First-principles data

| crystal | space group | case | functional | remark | average volume per atom [Å³/atom] | experiment |
|---|---|---|---|---|---|---|
| Br1 Cl5 Lu1 Na3 | P1, triclinic | - | DFT-PBEsol | - | 26.5 | - |
| H1 Si1 | P-3m1, trigonal | - | rev-vdW-DF2 | - | 16.2 | volume 17.15 Å³/atom (diffraction) |
| C1 Ge13 | I-4m2, tetragonal | (001) plane strained biaxially by +1% | DFT (r2SCAN) | - | 21.4 | - |
| Li1 Ni1 Sc1 Sn1 | F-43m, cubic | - | DFT-PBEsol | - | 15.2 | - |
| Cu1 La1 N1 | P4/nmm, tetragonal | - | hybrid DFT (HSE06) | - | 17.2 | - |
| Cd3 Hg2 Se1 Te4 | R3m, rhombohedral | (10-10) plane strained biaxially by -2.4% | Stillinger-Weber (force field) | - | 31.7 | - |
| GeSi7C2 | R3m | -1% biaxial strain in the (0001) plane | hybrid DFT (HSE06) | - | 16.0 | - |
| Sn5S2Se3 | I4/mmm | - | hybrid DFT (HSE06) | - | 26.3 | - |
| N1 V2 Zn1 | R-3m, rhombohedral | - | vdW-DF-C09 | - | 11.4 | - |
| Ag4TiTe4 | I-42m | - | DFT-PBEsol | - | 28.0 | - |
| AgBTeSe | I212121 | - | DFT-PBEsol | - | 20.9 | - |
| ScCd2 | P6/mmm | - | HSE12s | - | 22.2 | - |
| Mo1 W3 | Fm-3m, cubic | - | MACE-MPA-0 (machine-learned potential) | - | 15.9 | - |
| NiCuC4N4 | Cmcm | - | BEEF-vdW | doubtful: it relaxed to a cell whose proportions differ from the given one's by over 8% | 17.2 | - |
| Al1 C1 Zr2 | R3m, rhombohedral | - | DFT-PBEsol | - | 17.0 | - |
| Cd4 Hg1 Se5 | I-4, tetragonal | - | Stillinger-Weber (force field) | - | 27.8 | - |